r2SCAN+rVV10 run on Fe2AuGaTe4 (space group I-42m) finished: ρ = 6.51 g/cm^3, formation energy ΔEcp relative to the most competing phases = 95 meV atom⁻¹, cohesive energy = 3.42 eV/atom
DFT-r2SCAN run on ScPdGa (space group Pnma), (101)-oriented surface finished: WF = 3.73 eV
r2SCAN+rVV10 run on rhombohedral As, (0001)-oriented surface finished: WF = 4.45 eV; vs experimental value: As (R-3m): work function 4.72 eV (photoelectric)
DFT-HSE06 run on Ca3(BO3)P (space group P6_3/mmc) finished: calculated VBM–CBM gap = 3.30 eV
DFT-r2SCAN run on TiPdSi (space group Pnma) finished: E_f = -0.87 eV/atom
AFQMC on cohesion (with the RPA's size correction) run on ZnGa2GeN4 (space group I-42m) finished: E_coh (AFQMC) = 4.351 eV/atom, ratio of the correlation contribution to the total cohesive energy = 48 %
r2SCAN+rVV10 run on zinc-blende CdSe (space group F-43m) finished: atomic volume = 28.4 Å^3/atom; vs experimental value: CdSe (P63mc): volume 28.05 Å³/atom (diffraction)
DFT-r2SCAN run on LiTi2O4 spinel, (100)-oriented surface finished: WF = 2.58 eV
DFT-r2SCAN run on AgMgF3 (space group R-3c) finished: total magnetic moment per atom = 0.00 Bohr magnetons per atom
DFT-r2SCAN run on Pr2Mn3CoGe4 (space group P-4m2) finished: bulk modulus = 91 GPa
r2SCAN+rVV10 run on MgHgTe2 (space group I-42d) finished: total magnetic moment per atom = 0.00 Bohr magnetons per atom
DFT-r2SCAN run on LaCoAl4 (space group Cmcm) finished: atomic volume = 18.4 Å^3/atom; vs experimental value: LaCoAl4 (Pmma): volume 18.40 Å³/atom (diffraction)
DFT-HSE06 run on Rb2B2Se7 (space group C2/c) finished: calculated VBM–CBM gap = 2.80 eV
the RPA on formation and cohesion (on r2SCAN's orbitals) run on NaRhTe2 (space group P-3m1) finished: atomisation energy per atom within the random phase approximation (RPA) = 3.47 eV/atom, energy of formation from the elements within the RPA = -0.69 eV/atom
DFT-r2SCAN run on NaBa3SbO6 (space group R-3c) finished: E_f = -2.52 eV/atom
DFT-r2SCAN run on Sr2O(CN2) (space group Ibam) finished: calculated VBM–CBM gap = 3.50 eV
DFT-r2SCAN run on LiPrS2 (space group R-3m) finished: atomic volume = 22.6 Å^3/atom
DFT-r2SCAN run on Zr5ZnPb3 (space group P6_3/mcm), (0001)-oriented surface finished: surface energy σ = 1.50 J m⁻²
DFT-r2SCAN run on CaLaCrTiO6 (space group Pc) finished: E_f = -3.32 eV/atom
DFT-r2SCAN run on MnFe4 (space group Fmmm) finished: atomic volume = 12.1 Å^3/atom
DFT-r2SCAN run on wurtzite BP finished: atomic volume = 11.7 Å^3/atom; vs experimental value: BP (F-43m): volume 11.68 Å³/atom (diffraction)
DFT-HSE06 run on K3Sb (space group P63/mmc) finished: calculated smallest direct gap = 0.98 eV, calculated SOC-corrected band gap = 0.85 eV; vs experimental value: band gap 1.1 eV (α), band gap 1.1 eV (hexagonal, n-type photocathode)
r2SCAN+U run on double perovskite Ca2FeWO6 (space group P2_1/c) finished: atomic volume = 11.8 Å^3/atom
DFT-HSE06 run on Bi24V2O41 (space group P222) finished: E_f = -1.27 eV/atom
r2SCAN+rVV10 run on chalcopyrite CuAlS2 (space group I-42d) finished: ρ = 3.53 g/cm^3, formation energy ΔEcp relative to the most competing phases = -53 meV atom⁻¹, cohesive energy = 4.48 eV/atom; vs experimental value: density 3.47 g/cm³ (chalcopyrite)
DFT-PBEsol run on Ti4Ni4Ge7 (space group I4/mmm) finished: total magnetic moment per atom = 0.00 Bohr magnetons per atom
r2SCAN+U run on FeAlTiO5 (space group C2/m) finished: shear modulus of elasticity = 82 GPa, E-modulus = 214 GPa
the RPA on formation and cohesion (on r2SCAN's orbitals) run on C15 ScAl2 finished: atomisation energy per atom within the random phase approximation (RPA) = 3.96 eV/atom, energy of formation from the elements within the RPA = -0.502 eV/atom; vs experimental value: formation enthalpy -141.6 kJ/mol (reaction calorimetry)
r2SCAN+rVV10 run on B1 BaTe, (100)-oriented surface finished: valence band maximum below the vacuum level = 4.52 eV; vs experimental value: BaTe (cubic, Fm-3m): ionisation energy 4.8 eV (298 K, photoelectric threshold)
DFT-HSE06 run on Ca5Re2N6 (space group C2/c) finished: calculated smallest direct gap = 1.05 eV, calculated SOC-corrected band gap = 1.06 eV
DFT-r2SCAN run on CsCOF3 (space group P2_1/c) finished: shear modulus of elasticity = 5 GPa, E-modulus = 12 GPa
DFT-r2SCAN run on YRhGe (space group Pnma) finished: bulk modulus = 127 GPa